Calculated properties

PBEsol predicts that B2 RuSc has a calculated band gap of 0.00 eV.
HSE06@PBE predicts that rock-salt BaTe [Fm-3m] (+2% biaxial (110) strain at constant perpendicular cell length) has a calculated band gap of 2.21 eV.
HSE06@PBE predicts that NaNCO [R3m] has a calculated band gap of 5.95 eV.
GW (G0W0@PBE) predicts that rock-salt SrS [Fm-3m] (under 1 GPa pressure) has a calculated band gap of 4.00 eV. In the lab, SrS (Fm-3m) at ambient pressure shows a band gap of 4.1 eV.
r2SCAN+D3(BJ) gives In2SeS [R3m] a calculated band gap of 0.89 eV.
HSE06@PBE predicts that MgS [F-43m] has a calculated band gap of 4.50 eV.
HSE06 gives Sn4Te3Se [Pm-3m] (remark: doubtful: the step to a band edge, which was taken from another method's bands, may not hold here) a calculated band gap of 0.00 eV.
LAK predicts that SnSi5 [I-4m2] (+3% biaxial strain in the (001) plane) has a calculated band gap of 0.62 eV.
HSE06 gives rock-salt LiF a calculated band gap of 11.60 eV. When it is measured, the band gap is 13.6 eV (direct).
LDA predicts that RuCuAg2 [P3m1] (using the Ag2CuAl cell parameters) has a calculated band gap of 0.00 eV.
LDA gives zinc-blende GaSb [F-43m] (under 2 GPa pressure) a calculated band gap of 0.31 eV. When GaSb (sphalerite, F-43m) at ambient pressure is measured, the band gap is 0.68 eV (298 K).
GW (G0W0@PBE) predicts that SiSn [P-6m2] (-1.6% biaxial strain in the (0001) plane) has a calculated band gap of 0.49 eV.
HSE06@PBE gives ZnCdS2 [P-4m2] (under 0.5 GPa pressure) a calculated band gap of 2.54 eV.
PBE0@PBE gives wurtzite ZnO [P6_3mc] a calculated band gap of 3.32 eV. Measurements on it find a band gap of 3.2 eV (bulk).
PBE0 predicts that GeSi2 [P3m1] has a calculated band gap of 1.96 eV.
LDA predicts that AuInSn [P4/nmm] has a calculated band gap of 0.00 eV.
LDA predicts that Sn2O [P-3m1] has a calculated band gap of 0.00 eV.
HSE06@PBE predicts that Ca4SeO3 [Pm-3m] has a calculated band gap of 4.36 eV.
HSE06 predicts that LiZnP [F-43m] has a calculated band gap of 1.93 eV. Experimentally, it has a band gap of 2.04 eV (half-Heusler).
GW (G0W0@PBE) predicts that 2H-Si has a calculated band gap of 0.97 eV. Experimentally, Si (P63/mmc) has a band gap of 1.2 eV (4-layer polytype, optical transmission).
HSE06 predicts that HgCdTe2 [P3m1] has a calculated band gap of 0.52 eV.
PBE predicts that B2 AlRu [Pm-3m] (-3% biaxial (001) strain at constant perpendicular cell length) has a calculated band gap of 0.00 eV. In experiments on unstrained AlRu (Pm-3m), the band gap is 0 eV (metallic, no gap).
HSE06 predicts that AlInP2 [P3m1] has a calculated band gap of 2.18 eV. Measurements on Al0.5In0.5P (alloy, F-43m) find a smallest direct gap of 2.69 eV (film, 5 K).
GW (G0W0@PBE) predicts that ZnTe [F-43m] (under 1.5 GPa pressure) has a calculated band gap of 2.43 eV. Experiment gives ZnTe (F-43m) at ambient pressure a band gap of 2.26 eV (bulk).
GW (G0W0@PBE) predicts that rock-salt LiCl ((110) in-plane biaxial strain of +3%) has a calculated band gap of 8.58 eV. Experiment gives unstrained LiCl (NaCl structure, Fm-3m) a band gap of 9.4 eV.
RPBE predicts that fluorite-type Ga2Au has a calculated band gap of 0.00 eV. Experiment gives Ga2Au (Fm-3m) a band gap of 0 eV (CaF2 type, a metal, no gap).
LDA predicts that Ga2NP [P-4m2] has a calculated band gap of 0.00 eV.
HSE06@PBE predicts that otavite (CdCO3) has a calculated band gap of 4.62 eV.
HSE06 predicts that Al2GaP3 [P3m1] has a calculated band gap of 2.25 eV.
GLLB-SC gives rhombohedral YOF [R-3m] a calculated band gap of 8.61 eV. When it is measured, the band gap is 7.2 eV (powder).
PBEsol+U gives TaRb3O8 [I-42m] a calculated band gap of 3.07 eV.
GW (G0W0@PBEsol) gives Al4As3P [P-43m] a calculated band gap of 1.84 eV.